GGA-PBE predicts that trigonal MnZnTe$_{2}$ (manganese zinc telluride) (space group P$\bar{3}$m1) has a net moment of 1.20 μB per atom.

LDA gives an atomically thin sheet of tetragonal Fe$_{2}$AsI (space group P4mm) (2L) a net moment of 1.29 μB per atom.

LDA predicts that an atomically thin sheet of monoclinic TiVTe$_{4}$ (titanium vanadium telluride) (space group P2/m) (1-layer) has a net moment of 0.17 μB per atom.

GGA-PBEsol predicts that the (11$\bar{2}$0) face of rhombohedral bismuth iron oxide (BiFeO$_{3}$) (space group R3c) (d$_{slab}$ = 8.2 Å) (remark: not the ground state) has a net moment of 0.71 μB per atom.

GGA-PBE gives the (110) face of tetragonal Fe-Ni-Zn-Al compound FeNi$_{3}$ZnAl$_{3}$ (space group P4mm) (d$_{slab}$ = 8.3 Å) a net moment of 0.13 μB per atom.

GGA-PBEsol gives the (110) face of tetragonal Mn-Fe-Pd-Ni compound MnFePdNi (space group P4mm) (d$_{slab}$ = 3.8 Å) a net moment of 2.02 μB per atom.

GGA-PBE gives the (11-20) surface of L11 NiCu (space group R-3m) (5.0 Å film) a net moment of 0.20 μB per atom.

GGA-PBEsol gives the (010) face of orthorhombic Fe-Co-Ni compound FeCoNi (space group Imm2) (d$_{slab}$ = 7.0 Å) a net moment of 1.70 μB per atom.

LDA gives CrPS4 (space group C2/m) a net moment of 0.50 μB per atom.

r2SCAN+rVV10 gives an atomically thin sheet of monoclinic VSn$_{2}$S$_{6}$ (vanadium tin sulfide) (space group C2/m) (2L) a net moment of 0.11 μB per atom.

LDA (VWN) predicts that the (10$\bar{1}$0) face of hcp cobalt metal (space group P6$_{3}$/mmc) (d$_{slab}$ = 12.8 Å) has a net moment of 1.62 μB per atom.

GGA-PBEsol gives the (100) face of monoclinic Co-Cu compound CoCu$_{4}$ (space group C2/m) (d$_{slab}$ = 7.3 Å) a net moment of 0.30 μB per atom.

r²SCAN predicts that cubic BaLaFe$_{2}$O$_{6}$ (barium lanthanum iron oxide) (space group Fm$\bar{3}$m) has a net moment of 0.86 μB per atom.

GGA-PBEsol predicts that B2 CoFe has a net moment of 2.22 μB per atom. Experiment gives it a saturation moment per atom of 2.4 μB (nearly complete atomic order).

GGA-PBE gives tetragonal PbCaTiRuO$_{6}$ (space group I$\bar{4}$) a net moment of 0.20 μB per atom.

LDA gives TiIrBr6 (space group C2/c) a net moment of 0.12 μB per atom.

GGA-PBEsol gives orthorhombic LaNdZr$_{2}$O$_{7}$ (lanthanum neodymium zirconium oxide) (space group Imma) a net moment of 0.27 μB per atom.

PBE+D3(BJ) predicts that rhombohedral SbVN$_{2}$Cl$_{2}$ (space group R3m) has a net moment of 0.05 μB per atom.

LDA gives Hf2ZrTiCl12 (space group P-31m) (remark: doubtful: the k-mesh, or the interpolation on it, may be too coarse) a net moment of 0.04 μB per atom.

r²SCAN gives hexagonal Ag$_{2}$Cr$_{3}$S$_{6}$Te (space group P$\bar{6}$2m) a net moment of 0.17 μB per atom.

HSE gives triclinic Ti$_{2}$TaVO$_{8}$ (titanium tantalum vanadium oxide) (space group P1) a net moment of 0.17 μB per atom.

LDA predicts that the (110) face of tetragonal Cr-Au compound CrAu$_{4}$ (space group I4/m) (d$_{slab}$ = 13.8 Å) has a net moment of 0.77 μB per atom.

GGA-PBE gives the (001) face of tetragonal LiErO$_{2}$ (d$_{slab}$ = 5.2 Å) a net moment of 0.75 μB per atom.

LDA gives the (101) face of tetragonal SrCo$_{2}$As$_{2}$ (strontium cobalt arsenide) (space group I4/mmm) (d$_{slab}$ = 3.7 Å) a net moment of 0.30 μB per atom.

revPBE gives the (001) surface of TiVSi4 (space group P2/c) (6.1 Å film) a net moment of 0.15 μB per atom.

GGA-PBEsol gives cubic CuNi$_{2}$O$_{4}$ (copper nickel oxide) (space group Fd$\bar{3}$m) a net moment of 0.09 μB per atom.

GGA-PBE predicts that the (11$\bar{2}$0) face of rhombohedral Mn$_{2}$NiAuSb$_{2}$ (manganese nickel gold antimonide) (space group R3m) (d$_{slab}$ = 4.3 Å) has a net moment of 1.50 μB per atom.

r²SCAN gives the (001) face of alpha-elemental chromium (d$_{slab}$ = 7.0 Å) (remark: doubtful) a net moment of 0.83 μB per atom.

r2SCAN+rVV10 gives a sheet of TiCrI6 (space group R3) (3 layers) a net moment of 0.50 μB per atom.

r²SCAN predicts that Ba2MnSnO6 (space group P-3m1) has a net moment of 0.30 μB per atom.

BLYP gives LaMn2Si2 (space group I4/mmm) a net moment of 0.66 μB per atom. In the lab, LaMn2Si2 (I4/mmm) shows a net moment of 0.688 μB/atom (give or take 0.08, the ferromagnetic component of a canted order, at 3 K, by neutron diffraction, on a powder).

LAK predicts that rhombohedral Ta-V-Co-Ni compound TaV$_{2}$Co$_{6}$Ni$_{3}$ (space group R$\bar{3}$m) (remark: doubtful) has a net moment of 0.34 μB per atom.